Simulation summary

Task: estimate the RPBE result for a thin (001)-oriented layer of MnP (ca. 9 Å thick, outermost phosphorus exchanged for boron).
Answer: total magnetic moment per atom 0.73 μ_B/atom

Task: estimate the DFT (PBE) result for a PtZnGa8(010) slab in C222 (film thickness 17.3 Å).
Answer: work function Φ 4.02 eV

Q: What does PBE+D3(BJ) give for a two-dimensional structure of NbWSn2S8 in Cm (thickness 1 layer)?
A: The DOS within ~0.2 eV of EF is 0.369 states/eV per atom.

Task: estimate the PW91 result for a neutral sodium vacancy in Na2FeCoF6 in C2/m (cell size N_atoms = 30).
Answer: net magnetic moment of the simulation cell (spin only) 22 μB and maximum atom-resolved spin moment 3.783 μB

Task: estimate the DFT (PBEsol) result for a neutral phosphorus vacancy (8-fold site) in Cu4TiP2As2 in P4/mmm (cell size N_atoms = 36).
Answer: average outward breathing displacement of the defect's nearest neighbours -0.255 Å and maximum displacement of a host atom from its unrelaxed position 0.825 Å

Q: What does r2SCAN+D3(BJ) give for a neutral W vacancy in WMoS2Se2 in Cm (36-atom cell, from the pure elements)?
A: The energy of formation is 6.27 eV.

Q: What does PET-OMAD-S (machine-learned potential) give for CsRbW4O12 in F-43m?
A: The atomic volume is 15.4 Å^3/atom.

Task: estimate the DFT (PBE) result for a HfNbN2(11-20) slab in P-6m2 (film thickness 4.6 Å).
Answer: DOS within ~0.2 eV of EF 0.726 states/eV per atom

Q: What does DFT (PBEsol) give for a substitutional zinc impurity at the aluminum site in Sc3Al2N5 in R-3m (site fraction 1/8)?
A: The substitution energy E_sub is 3.99 eV.

Task: estimate the DFT-LDA result for a neutral aluminum vacancy in AlGa2N3 in Imm2 (cell size N_atoms = 30).
Answer: net magnetic moment of the simulation cell (spin only) 3 μB and maximum atom-resolved spin moment 0.230 μB

Q: What does DFT (PBE) give for the (110) surface of B2 NiMn in Pm-3m (8.1 Å film)?
A: The DOS within ~0.2 eV of EF is 0.598 states/eV per atom, the spin polarization ratio near the Fermi energy is -22.04 % and the maximum atom-resolved spin moment is 3.565 μB.

Task: estimate the WC result for Hf2Ti2AlN3 in P63/mmc.
Answer: DOS within ~0.4 eV of EF 0.280 states/eV per atom

Q: What does DFT (PBEsol) give for a substitutional chlorine impurity at the fluorine site in rhombohedral FeF3 in R-3c (site fraction 1/24) (remark: not the ground state)?
A: The substitution energy E_sub is 2.34 eV.

Task: estimate the PBE+D3(BJ) result for a La2O2Se(11-20) slab in P-3m1 (film thickness 8.1 Å).
Answer: electron affinity (EA) 1.85 eV

Q: What does HSE06 hybrid DFT give for a two-dimensional structure of ZrTeSe?
A: The electron affinity (EA) is 4.77 eV.

Q: What does AM05 give for a neutral Li vacancy in Li2SnN2 in P-3m1 (45-atom cell, from the pure elements)?
A: The energy of formation is 2.25 eV.

Task: estimate the SevenNet-0 (machine-learned potential) result for a SnSiO4(010) slab in Cmmm (film thickness 12.9 Å).
Answer: surface formation energy 1.05 J m-2

Q: What does rVV10 give for a neutral Te vacancy (site 1 of 4) in WMo3Te8 in P-6m2 (36-atom cell, from the pure elements)?
A: The energy of formation is 1.92 eV.

Q: What does DFT (PBEsol) give for In2PSb in Cm?
A: The calculated band gap is 0.00 eV.

Task: estimate the HSE06@PBE result for an Ag2ClBr(11-20) slab in R-3m (film thickness 4.1 Å).
Answer: calculated band gap 4.11 eV

Task: estimate the HSE06@PBE result for a SnSi5(010) slab in Imm2 (film thickness: 5.9 Å, termination: H).
Answer: electron affinity (EA) 2.89 eV

Q: What does r2SCAN meta-GGA give for the (100) surface of NaHS in P21/m (11.3 Å film)?
A: The calculated minimum direct energy gap is 3.658 eV.

Task: estimate the rev-vdW-DF2 result for Tl4O3 in P21/m.
Answer: average spacing between adjacent layers 10.38 Å

Q: What does optB88-vdW give for ZrGeHf4O12 in I222 (remark: doubtful: it includes the strain energy of another functional's geometry)?
A: The excess enthalpy over a mechanical mixture of C222 GeHf2O6 and C222 ZrHf2O6 is -2.120 meV per atom.

In experiments on TaPO5 (P21/c), the volume is 14.08 Å³/atom (diffraction).
Q: What does MACE-MPA-0 (machine-learned potential) give for TaPO5 in P4/nmm?
A: The atomic volume is 12.2 Å^3/atom.

Q: What does DFT (PBEsol) give for HfTaTiVSi8 in Cm?
A: The volumetric mass density is 6.590 g/cm3, the average nearest-neighbor distance ⟨dNN⟩ is 2.489 Å, the unit cell dimension a is 15.33 Å, the b is 3.546 Å, the cell parameter along the c axis is 7.153 Å and the interaxial angle β in the conventional cell is 117.7 degrees.

Q: What does DFT (PBEsol) give for a Mg(311) slab in Fm-3m (film thickness 6.8 Å)?
A: The DOS within ~0.2 eV of EF is 0.529 states/eV per atom.

Measurements on Ni3In2S2 (R-3m) find a = 5.375, c = 13.564 Å (shandite, rhombohedral, 300 K, hexagonal setting, powder XRD).
Task: estimate the DFT (PBE) result for shandite-type Ni3In2S2.
Answer: unit cell dimension a 5.433 Å and cell parameter along the c axis 13.64 Å

Task: estimate the LDA+U result for CdCuF4 in I4/mcm.
Answer: maximum atom-resolved spin moment 0.769 μB

Q: What does r2SCAN meta-GGA give for Cd4H5F3 in P-43m?
A: The average high-frequency dielectric constant is 5.311, the direction-averaged n(0) is 2.305 and the ne − no is 0.000.

Task: estimate the DFT (PBEsol) result for KAgBr2 in P-3m1.
Answer: unit cell dimension a 4.237 Å and cell parameter along the c axis 7.235 Å

Q: What does PBE+D3(BJ) give for Ga4TeSe2S in P2/m?
A: The atomic volume is 25.3 Å^3/atom.